- lanthanum orthoferrite (Pm3̄m): DFT (PBEsol) magnetic moment 0.6 μB per atom [lab value: LaFeO3 (orthorhombic perovskite, Pnma): saturation moment per atom = 0.0088 μB (single crystal, in a saturating field, weak ferromagnetic moment of canted antiferromagnet, bulk)]
- ordered Hf₀.₅Ti₀.₅NbN₂ (P2/m), ε_biax = +0.75% in the (001) plane: DFT (PBEsol) longest Hf bond length in the first coordination shell 2.188 Å, εzz (z normal to the (001) plane) -0.714 %
- WSTe (R3m): PET-MAD-S 1.6+D3(BJ) (machine-learned potential) mean atomic volume 21 Å³/atom
- ReO3-type aluminum trifluoride, ε_biax = +1% in the (001) plane: WC (remark: doubtful) harmonic mean of the directional hole effective masses 2.286 m_0
- ordered Cd₀.₇₅Zn₀.₂₅Cl₂, 2D sheet: RPBE harmonic mean of the directional hole effective masses 1.076 m_0
- ordered Ga₀.₂₅Al₀.₇₅P₀.₇₅As₀.₂₅ (Cm): DFT (PBE) calculated Eg 1.5 eV
- gallium(III) phosphide (R3̄m): r2SCAN meta-GGA mean atomic volume 20 Å³/atom [lab value: GaP (F-43m): volume = 20.24 Å³/atom (diffraction)]
- ZrSnSi₈C₁₀ (R3m): PET-MAD-S 1.6 (machine-learned potential) elastic constant C11 392.6 GPa, elastic constant C12 102.5 GPa, elastic constant C13 65.28 GPa, elastic constant C33 459.5 GPa, elastic constant C44 -121.7 GPa
- gallium aluminum arsenide Ga₂AlAs₃ (Imm2), ε_biax = +1.5% in the (001) plane: r2SCAN meta-GGA mean atomic volume 23 Å³/atom
- ordered GeS₀.₂₅Se₀.₆₂₅Te₀.₁₂₅ (Pm), [100] axis strained uniaxially by -1%: rev-vdW-DF2 cell length a 8.670 Å, lattice constant b 3.907 Å, unit-cell parameter c 11.10 Å, density ρ 5.156 g cm⁻³, mean nearest-neighbour distance 2.551 Å, shortest bond length from Te to its first coordination sphere 2.761 Å
- GdYSi4 (I-4m2), +2.25% shear strain between [001] and [100]: DFT (PBEsol) calculated Eg 0.0 eV
- ordered ZnS₀.₅Se₀.₅ (P3m1): MACE-MPA-0 (machine-learned potential) mean atomic volume 22 Å³/atom
- ordered In₀.₆Al₀.₄P (R3m), ε_biax = +1.2% in the (0001) plane: DFT-LDA calculated Eg 1.1 eV [lab value: In0.6Al0.4P (alloy, P63mc): band gap = 2.23 eV (nanostructure, 300 K, photoluminescence)]
- ordered HfSi₀.₈₇₅Ge₀.₁₂₅ (C2/m): DFT (PBEsol) heat of formation -0.5 eV per atom
- indium gold selenide InAuSe (Cmme): SevenNet-0 (machine-learned potential) lowest zone-centre optic mode frequency (negative when imaginary) -35.02 cm-1
- rutile (titania), +1.5% axial strain along [001] at fixed cross-section: WC calculated Eg 1.8 eV [lab value: unstrained TiO2 (rutile, P42/mnm): band gap = 3.0 eV (bulk)]
- titanium palladium silicide TiPdSi₂ (Pmn2₁), [100] axis strained uniaxially by +2%: DFT (PBE) electronic DOS in a window of about ±0.2 eV centered on the Fermi energy 0.447 states/eV per atom, energy difference ΔE with respect to the unstrained lattice 2.230 meV per atom, applied uniaxial stress (σ > 0 for tension) 2.412 GPa
- MnCu3 (P4/mmm): DFT (PBE) (remark: not the ground state) heat of formation 0.1 eV per atom
- titanium vanadium oxide TiVO₄ (Pmn2₁): DFT-LDA (remark: doubtful: it includes the strain energy of another functional's geometry) structural energy difference relative to the Cm form 19.93 meV per atom
- Sn3GeSi2N8 (Pm), -1.5% uniaxial strain along [010]: optB88-vdW average electron effective mass 0.24 m_0
- ordered Si₀.₅Ge₀.₂Sn₀.₃ (R3m): PET-OMAD-S (machine-learned potential) elastic constant C44 14.51 GPa
- copper cobalt vanadium oxide CuCo₇V₄O₁₆ (Pmm2): r2SCAN meta-GGA maximum local spin moment 2.800 μ_B
- barium strontium nickel oxide Ba₂SrNi₂O₆ (I4/mmm): PBE+U mean atomic volume 15 Å³/atom
- epsilon-AuSn₂, ε_biax = +1.5% in the (001) plane: DFT (PBE) cell length a 7.157 Å, lattice constant b 7.268 Å, unit-cell parameter c 11.93 Å, density ρ 9.298 g cm⁻³, mean nearest-neighbour distance 2.815 Å, shortest bond length from Au to its first coordination sphere 2.814 Å [lab value: AuSn2 (oP24, Pbca): a = 6.86 Å (on the paper's own axes); unstrained AuSn2 (Pbca): density = 10.168 g/cm³ (296.9 K, specific gravity of alloy at this composition)]
- Mo (I4/mmm): MACE-MPA-0 (machine-learned potential) mean atomic volume 16 Å³/atom [lab value: Mo (Im-3m): volume = 15.57 Å³/atom (diffraction)]
- hafnium cobalt arsenide Hf₅Co₉As₇ (Amm2): DFT (PBE) magnetic moment 0.4 μB per atom
- Zr2S3Se, sheet: HSE06 hybrid DFT E_vac − E_VBM 6.6 eV
- ordered Ba₀.₅Sr₀.₅TiO₃ (P4/mmm): HSEsol calculated direct gap Eg,dir 3.261 eV [lab value: Ba0.5Sr0.5TiO3 (alloy, Pm-3m): smallest direct gap = 3.96 eV (film, optical transmittance)]
- TeSe₃ (P4/mmm), [001] axis strained uniaxially by +0.8%: DFT-LDA (remark: doubtful) energy difference ΔE with respect to the unstrained lattice 0.366 meV per atom
- AlB₃N₄ (Pmm2): rev-vdW-DF2 mean atomic volume 10 Å³/atom
- ordered MgSn₀.₅Si₀.₅Sb₂ (I4̄): SevenNet-0 (machine-learned potential) mean atomic volume 34 Å³/atom
- antiperovskite La₃AlN (Pm3̄m): MS2 electronic DOS in a window of about ±0.2 eV centered on the Fermi energy 0.475 states/eV per atom